Calculated properties

## Er in P6₃/mmc, No. 194
PBE+D3 results
remark: 4f moments left out
spin magnetic moment of Er: 0.00 μB
expt.: ordered moment 9 μB (hcp, for Er, neutron diffraction)

## argyrodite-type Ag₇AsS₆
r²SCAN results
calculated bandgap: 0.79 eV

## Bi1 Te2 Tl1 in R3̄m, No. 166
PBEsol results
V/N: 33.8 A^3/atom

## AlB2-type TbB₂
r2SCAN+rVV10 results
unit-cell parameter a: 3.295 Å
c lattice constant: 3.895 Å
expt.: a = 3.29, c = 3.878 Å (AlB2 type)

## Cl2 Cr1 in Pnnm, No. 58
r2SCANh results
formation energy per atom: -1.54 eV atom⁻¹
expt.: formation enthalpy -94.5 kcal/mol (orthorhombic, 298 K)

## rock-salt BaO in Fm-3m
revPBE+D3 results
compression modulus: 70 GPa
expt.: bulk modulus 69 GPa (NaCl type)

## rock-salt PbSe in Fm-3m
RPBE results
high-frequency dielectric constant: 18.0
expt.: electronic permittivity 22.9 (low temperature)

## kagome Fe₃Sn₂
PBE+D3 results
V/N: 15.6 A^3/atom

## vulcanite CuTe in Pmmn, No. 59
OFR2 results
P-wave velocity: 2.31 km/s
shear-wave speed: 1.32 km/s
Debye temperature (ΘD): 145 K

## Cs1 O6 Os2 in Fd3̄m, No. 227
PBE+D3 results
spin magnetic moment of Os: 0.00 μB

## Cr₂AlC MAX phase
optB88-vdW results
V/N: 11.1 A^3/atom

## chalcopyrite CuAlSe2 in I-42d
PBE0 results
unit-cell parameter a: 5.634 Å
c lattice constant: 11.039 Å
expt.: a = 5.602 Å (chalcopyrite)

## beta-SeCl₄
revPBE results
remark: it relaxed far from the starting structure
V/N: 50.6 A^3/atom
expt.: volume 27.18 Å³/atom (diffraction)

## orthorhombic Al₂W₃O₁₂
r2SCAN0 results
remark: the highest of several in any direction
zone-center LO phonon frequency: 1099 cm^-1

## O1 Pb1 in P4/nmm, No. 129
r2SCAN+rVV10 results
unit-cell parameter a: 3.978 Å
c lattice constant: 5.012 Å
expt.: a = 3.974, c = 5.022 Å (litharge)

## UB2 in P6/mmm
PBEsol results
net magnetization: 0.00 μ_B/atom